DFT results

formula, space group, system, method, remark, result, lab value
Ba4SnGe, P21/m, (100) surface, DFT (r2SCAN), "on (100), N next to Ba, H to Ge", NH₃ dissociated-state energy with the fragments next to each other (r2SCAN meta-GGA) -1.24 eV, -
La(OH)2F, P21/m, -, hybrid DFT (HSE06), -, calculated electronic band gap 6.30 eV, -
triclinic Sn₄Rh₂MnRb₃O₁₄, P1̄, -, DFT (r2SCAN), -, mass per unit volume 5.08 g/cm^3; E_compound − E_competing phases 26 meV atom⁻¹; E_coh per atom 4.57 eV per atom, -
CrNbO4, I41md, -, DFT (r2SCAN), -, shear modulus μ 107 GPa; E-modulus 278 GPa, "CrNbO4 (alloy, P42/mnm): shear modulus = 100 GPa, Young's modulus = 253 GPa"